Calculated properties

As measured, SrFCl (P4/nmm) has a volume of 19.74 Å³/atom (diffraction).
Q: What does PET-OMAD-S+D3(BJ) (machine-learned potential) give for matlockite-type SrFCl [P4/nmm]?
A: The volume is 18.6 Å³/atom.

Experimentally, Rb2Se (Fm-3m) at ambient pressure has a volume of 42.97 Å³/atom (diffraction).
Task: estimate the PET-OMat-S (machine-learned potential) result for antifluorite Rb₂Se (P = 1 GPa).
Answer: volume 41.9 Å³/atom

Measurements on WP (Pnma) find a volume of 14.39 Å³/atom (diffraction).
Q: What does vdW-DF-C09 give for WP [P-6m2]?
A: The volume is 14.5 Å³/atom.

Q: What does PBE give for SnSi₂ (tin silicide) [No. 156]?
A: The volume is 25.3 Å³/atom.

Task: estimate the PET-OMAD-S (machine-learned potential) result for zinc-blende BeS [F-43m] (+1.5% uniaxial strain along [111]).
Answer: volume 14.3 Å³/atom

Measurements on MgPd (Pm-3m) find a volume of 15.78 Å³/atom (diffraction).
Q: What does EAM (force field) give for B2 MgPd?
A: The volume is 18.0 Å³/atom.

Q: What does PBEsol give for TiW₃Al₂C₂ (titanium tungsten aluminum carbide) [No. 156]?
A: The volume is 13.1 Å³/atom.

As measured, unstrained SnCu (P63/mmc) has a volume of 19.33 Å³/atom (diffraction).
Q: What does SevenNet-0 (machine-learned potential) give for NiAs-type SnCu (-1% [0001] uniaxial strain)?
A: The volume is 19.3 Å³/atom.

Task: estimate the PBEsol result for C15 ScAl2 [Fd-3m].
Answer: volume 17.8 Å³/atom

When GeO2 (P42/mnm) at ambient pressure is measured, the volume is 9.26 Å³/atom (diffraction).
Task: estimate the r2SCAN+D3(BJ) result for argutite (GeO₂) (P = 12 GPa).
Answer: volume 9.0 Å³/atom

Experimentally, ZnTe (F-43m) has a volume of 28.22 Å³/atom (diffraction).
Q: What does LDA give for ZnTe [R3m]?
A: The volume is 27.1 Å³/atom.

Q: What does Stillinger-Weber (force field) give for ordered ZnSe₀.₅Te₀.₅ [No. 115]?
A: The volume is 25.6 Å³/atom.